DFT results

PdRuAs2S2 (space group P21) / r²SCAN+rVV10 / frequency of the lowest-lying optical mode: 131 cm-1 / highest Γ-point phonon frequency including LO–TO splitting: 384 cm-1
CaPbTi2O6 (space group Pm, no. 6) / r²SCAN+rVV10 / heat of formation: -3.03 eV per atom
LuOI (space group P4/nmm) / HSE06 hybrid DFT / theoretical direct band gap: 4.56 eV
rutile-type ZrO2 (space group P42/mnm) / DFT (PBEsol) / heat of formation: -3.45 eV per atom; vs measured: ZrO2 (baddeleyite, P21/c): formation enthalpy = -258.2 kcal/mol, or -3.732 eV/atom
Zn2In2S5 (space group R3m, no. 160) / r²SCAN+rVV10 / theoretical density: 4.41 g cm⁻³ / E_hull (compound itself excluded from the hull): 86 meV per atom / cohesive energy (E_coh): 3.45 eV per atom
B8 aluminum phosphide / r2SCAN meta-GGA / minimum over directions of the r2SCAN phonon-limited resistivity ρ at 300 K: 24.59 μΩ·cm
Ni2InSbO6 (space group R3) / r²SCAN+U / maximum on-site magnetic moment: 1.71 Bohr magnetons / saturation magnetic polarisation Js: 0.00 T / magnetic energy difference ΔE = E_other − EFM (lowest-energy other order): -2.3 meV per magnetic atom; vs measured: ordered moment = 1.89 μB (trigonal corundum-related Ni3TeO6 type, for Ni, 1.7 K, neutron powder diffraction)
RbHCl2 (space group Pnnm, no. 58) / r²SCAN+rVV10 / V/N: 30.9 Å^3/atom
CsCuIn2S4 (space group I-4m2) / r2SCAN meta-GGA / theoretical electronic band gap: 0.75 eV
LuNiGa4 (space group Cmcm, no. 63), wavelength: 633, thickness: 10 / DFT (PBEsol) / lowest plasma energy ħω_p over all polarisations: 3.61 eV / plasma frequency anisotropy ωp,mid/ωp,max along the principal axes: 0.85 / R at 633 nm: 64 % / LSPR quality factor −ε′/ε″ (λ = 633 nm): 0.12 / CIELAB L*: 84 / color coordinate a*: 0.00
Li2CuP2 (space group P4/mbm, no. 127) / r2SCAN meta-GGA / theoretical electronic band gap: 0.00 eV
α-arsenic telluride (space group C2/m, no. 12) / optB86b-vdW / V/N: 28.6 Å^3/atom; vs measured: volume = 28.45 Å³/atom (diffraction)
BaSn2Ge4 (space group Cmcm, no. 63) / r²SCAN+rVV10, from the Fermi surface / average plasma frequency ωp: 3.82 eV
LaMg2Cd (space group Fm-3m) / DFT (PBE) / V/N: 25.3 Å^3/atom
ZnB2Se4 (space group I-4, no. 82) / r2SCAN meta-GGA / low-frequency dielectric constant: 9.0
Ca3Cu2O5 (space group Immm, no. 71) / rev-vdW-DF2 / heat of formation: -2.20 eV per atom
Ni2Zn3Ge (space group Fd-3m, no. 227) / r2SCAN meta-GGA / theoretical density: 8.24 g cm⁻³ / E_hull (compound itself excluded from the hull): 13 meV per atom / cohesive energy (E_coh): 3.15 eV per atom / total density of states (TDOS) at EF: 0.32 per eV per atom; vs measured: density = 7.96 g/cm³ (Ni2SiZn3 type, X-ray density, X-ray diffraction)
KNaAu (space group Fmmm, no. 69) / r2SCAN meta-GGA / heat of formation: -0.21 eV per atom
Cd2ZnTe3 (space group Cc) / r²SCAN+rVV10 with independent particles and r²SCAN+rVV10's gap, where absorption reaches 1 per μm / photon energy at which the absorption coefficient reaches 1 μm⁻¹: 1.40 eV
2H-molybdenum sulfide selenide (space group P6_3mc, no. 186) / HSE06 with spin-orbit coupling where it matters / average electron effective mass: 0.71 m_e
Ga2SnI2 (space group I-4m2, no. 119) / r²SCAN+rVV10 / heat of formation: -0.25 eV per atom
β-lithium aluminide / r²SCAN, from the optical spectrum / conduction-electron plasma energy: 2.61 eV
Rb2Zn2TeS4 (space group C2/m, no. 12) / HSE06, on the structure from r²SCAN+rVV10, of the electrons alone, at long wavelengths / n (HSE06): 2.258 / HSE06 birefringence: 0.678
SbCl3 (space group Pnma) / r²SCAN+D3 / theoretical density: 3.28 g cm⁻³ / E_hull (compound itself excluded from the hull): -284 meV per atom; vs measured: density = 3.14 g/cm³ (from unit cell)